Simulation summary

| formula | symmetry | system | method | remark | calculated bandgap energy [eV] | experiment |
|---|---|---|---|---|---|---|
| Ga3InP2As2 | Cm, monoclinic | - | GW (G0W0 from r2SCAN) | - | 1.5 | - |
| Mn2MgCl6 | C2/m, monoclinic | nanosheet, 2-layer | HISS | not the ground state | 5.8 | - |
| (010) Sc4S5Se surface | C2/m, monoclinic | 3.7 Å thick layer | N12-SX | - | 2.7 | - |
| Nb3Ta3B8 | P-1, triclinic | - | HSE03+SOC | - | 0.0 | - |
| (100) Nb2HfSi2 surface | P4/mbm, tetragonal | 6.8 Å thick layer | HSE06 | - | 0.0 | - |
| LaCsTe2 | C2/m, monoclinic | - | HSE06 | - | 2.3 | - |
| TaSe2 | P-6m2 | sheet, 4 layers | HSE06+D3(BJ) | - | 0.0 | bulk TaSe2 (P63/mmc): band gap = 0 eV (a metal, no gap) |
| Bi2Sb4Se4Te5 | Cm, monoclinic | nanosheet, 1 layer thick | HISS | - | 1.0 | - |
| Zn2Ca2Sr5Ba3 | Imm2, orthorhombic | - | MS-B86bl | - | 0.0 | - |
| CaGeO3 (calcium metagermanate) | R-3, rhombohedral | (11-20) face, 5.2 Å thick layer | HSE06 | - | 4.7 | - |
| (010) YHOS surface | P2_1/m, monoclinic | 7.7 Å thick layer | HISS | - | 4.5 | - |
| Ag2CdSiSeTe3 | Cm | (010) surface, 8.8 Å film | HISS+SOC | - | 1.8 | - |
| GeS2 (germanium disulphide) | Fdd2, orthorhombic | (010) face, 20.7 Å thick layer | r2SCAN | - | 2.0 | bulk GeS2 (phase not stated): band gap = 3.4 eV |
| Ba2TeSeS2 | Pm, monoclinic | - | HSE06+D3 | - | 1.3 | - |
| AlIn2P2Sb | Cm, monoclinic | - | HSE06@PBE | - | 1.3 | - |
| (10-10) ZnCd2S3 surface | P6_3mc, hexagonal | 3.5 Å thick layer | HSE06 | - | 3.1 | - |
| MgHgZnCdS4 | Pm | - | HSE06 | - | 1.9 | - |
| (100) NiRhP surface | P4/nmm, tetragonal | 6.9 Å thick layer | HSE06 | - | 0.0 | - |
| (010) BaO3 surface | Aea2, orthorhombic | 10.7 Å thick layer | HSE06 | - | 4.3 | - |
| CdPdCa | Pnma, orthorhombic | - | HSE06 | - | 0.0 | - |
| SrMg5Te6 | C2/m | - | GW (G0W0 from HSE06) | - | 2.0 | - |
| BiNbO4 | I41/a | (101) surface, 9.6 Å film | HSE06 | - | 4.4 | bulk BiNbO4 (phase not stated): band gap = 2.6 eV |
| Cu5Pt6Sb | - | film with its surfaces parallel to the (001) planes, roughly 12 angstroms thick, using the ordered phase's crystallographic axes, outermost copper atoms replaced by nickel | HSE06 | - | 0.0 | - |
| TaSn2S2Se4 | C2/m | sheet, 1 layer | rev-vdW-DF2 | - | 0.0 | - |